Simulation summary

At the PET-OMAD-S (machine-learned potential) level, Sr<sub>2</sub>Cu<sub>2</sub>O<sub>5</sub> [Pbam] shows a volume of 12.1 Å³ per atom. According to PET-MAD-S 1.6 (machine-learned potential), WPtGe [Pnma] has a volume of 15.1 Å³ per atom. At the DFT-r2SCAN level, Cu<sub>3</sub>SbTe<sub>4</sub> [I-42m] shows a volume of 27.9 Å³ per atom. At the DFT-r2SCAN level, CaLaPd<sub>2</sub>Si<sub>4</sub> [Amm2] shows a volume of 19.2 Å³ per atom. According to SCAN, W<sub>2</sub>CrMn [Fm-3m] has a volume of 13.3 Å³ per atom. According to MACE-MPA-0 (machine-learned potential), the manganese gold nitride Mn3AuN [P-4m2, no. 115] ((110)-plane biaxial strain: -1.5%) (remark: doubtful) has a volume of 12.3 Å³ per atom. At the DFT-r2SCAN level, Ba3V2O8 [R-3m] (-0.5% uniaxial strain along [1-100]) shows a volume of 15.9 Å³ per atom. Experiment gives unstrained Ba3V2O8 (R-3m) a volume of 15.88 Å³/atom (diffraction). According to DFT-PBEsol, In4GaB2P7 [Imm2] has a volume of 19.9 Å³ per atom. At the PBE0 level, Ge<sub>4</sub>SSe<sub>2</sub>Te [R3m] shows a volume of 23.9 Å³ per atom. At the PET-OMat-S (machine-learned potential) level, LaPt<sub>2</sub>Zn<sub>3</sub> [P6/mmm] shows a volume of 18.6 Å³ per atom. At the DFT-r2SCAN level, BiSbTe2O7 [C2] shows a volume of 16.5 Å³ per atom. At the DFT-HSE06 level, Sc<sub>4</sub>Ir<sub>3</sub> [R-3m] (uniaxial strain ∥ [11-20]: -0.5%) shows a volume of 18.5 Å³ per atom. At the DFT-PBEsol level, Ba<sub>2</sub>CrNbO<sub>6</sub> [Fm-3m] (remark: not the ground state) shows a volume of 12.7 Å³ per atom. At the DFT-r2SCAN level, Ge3SeTe2 [Pmmn] (+2% biaxial strain in the (100) plane) shows a volume of 26.7 Å³ per atom. According to DFT (LDA), NaSrSb [P6<sub>3</sub>/mmc] (uniaxial strain ∥ [1-100]: +1%) has a volume of 30.0 Å³ per atom. At the DFT-HSE06 level, TaNbW<sub>2</sub>Co<sub>8</sub> [P3m1] (uniaxial strain ∥ [1-100]: -3%) shows a volume of 11.8 Å³ per atom.